Simulation summary

1. C16 Zr2Ni (space group I4/mcm): HSE12s (remark: without LO-TO splitting) maximum zone-center phonon frequency (no LO-TO splitting) 208 1/cm
2. V2Zn5Fe (space group C222, No. 21): HSE12s (remark: doubtful: the cell isn't fully relaxed) volume per atom 15.5 Å³/atom
3. Sc2GeSb2Te7 (space group P-3m1, No. 164): rVV10 (remark: without LO-TO splitting) maximum zone-center phonon frequency (no LO-TO splitting) 222 1/cm
4. Hf3Se2S3Te (space group P1, No. 1): rVV10 calculated band-gap energy 0.52 eV
5. Zr3ScCd4 (space group I4mm, No. 107): MACE-MPA-0 (machine-learned potential) volume per atom 22.3 Å³/atom
6. CuIn4AlS8 (space group P-42m), on the lattice of CuIn4AlSe8: HSE06 calculated direct band gap 1.461 eV
7. RuCo2Ni2 (space group R-3m, No. 166): PBEsol elastic stiffness constant C13 136.4 GPa, elastic stiffness constant C33 454.3 GPa, elastic stiffness constant C44 108.4 GPa, maximum local spin moment 1.697 μB, ν (Hill average) 0.292, aggregate compressional wave velocity VP 6.428 km/s
8. CrB-type VB (space group Cmcm), -1.2% biaxial strain in the (100) plane: r2SCAN volume per atom 8.8 Å³/atom [observed: unstrained VB (Cmcm): volume 9.16 Å³/atom (295 K, diffraction)]
9. Sc2ZnAl (space group P4/mmm, No. 123), (110) in-plane biaxial strain of +1%: PBEsol N(E) within ~0.2 eV of EF 0.640 states/eV per atom, average electron speed at the Fermi level 3.456 10⁵ m/s, energy relative to the unstrained structure 2.193 meV per atom, average in-plane stress (tensile positive) 1.846 GPa
10. H2Cd2O3 (space group P-3m1, No. 164): vdW-DF-cx E_f -1.14 eV per atom
11. TiWS2Te2 (space group P3m1): rVV10 E_f -0.64 eV per atom
12. L12 Fe3Ga: HSE06 frequency of the lowest Γ-point optical mode (negative values denote imaginary frequencies) 193.1 1/cm